DFT results

Cs$_{2}$Hg$_{3}$S$_{4}$ in No. 72 was studied in r2SCAN+rVV10, where its density equals 6.33 g/cm³, its energy above competing phases equals -40 meV/atom and its cohesive energy equals 2.54 eV/atom.

Ba$_{2}$HgP$_{2}$ in No. 72 was studied in DFT-r2SCAN, where its energy of formation equals -0.9 eV/atom.

When TlAgS (Pnma) is measured, the formation enthalpy is -72.91 kJ/mol (298 K, EMF). Within DFT-r2SCAN, TlAgS in No. 62 is found to have an energy of formation of -0.3 eV/atom.

Within a constant relaxation time in r2SCAN with spin-orbit coupling, CaAuSb in No. 216 (temperature: 300, doping: 20) is found to have a Seebeck coefficient with 10²⁰ electrons per cm³ at 300 K from the bands alone of -218 μV/K and a Seebeck coefficient with 10²⁰ holes per cm³ at 300 K from the bands alone of 34 μV/K.

In experiments on MgB2 (P6/mmm), the density is 2.57 g/cm³ and the cohesive energy is 323.3 kcal/mol (derived from formation enthalpy at 298 K). AlB2-type MgB$_{2}$ was studied in DFT-r2SCAN, where its density equals 2.66 g/cm³, its energy above competing phases equals -29 meV/atom, its cohesive energy equals 4.88 eV/atom and its states at Fermi level equals 0.22 per eV per atom.

TiPdSi in No. 62 was studied in DFT-r2SCAN, where its spin polarisation of the current, negative for the minority spin equals 0.0 %, its lowest plasma frequency of any direction equals 0.95 eV, its highest plasma frequency of any direction equals 1.17 eV, its resistivity times mean free path equals 107.5 10⁻¹⁶ Ω m², its resistivity times mean free path, along the best axis equals 89.0 10⁻¹⁶ Ω m² and its resistivity times mean free path, along the worst axis equals 123.4 10⁻¹⁶ Ω m².

K$_{3}$MoOHS$_{4}$ in No. 31 was studied in r2SCAN+rVV10, where its volume equals 24 Å³/atom.

Zn$_{2}$TiSiN$_{4}$ in No. 82 (temperature: 300) was studied in Boltzmann equation in PET-MAD, on a structure that the potential relaxed and DFT didn't, where its share of the lattice thermal conductivity that is tunnelling between modes at 300 K by the Boltzmann equation in a learned potential equals 0.0 %, its share of the heat-carrying phonons' scattering that is by four-phonon collisions at 300 K by the Boltzmann equation in a learned potential equals 4 % and its free path beyond which half of the heat is carried at 300 K by the Boltzmann equation in a learned potential equals 249.5 nm.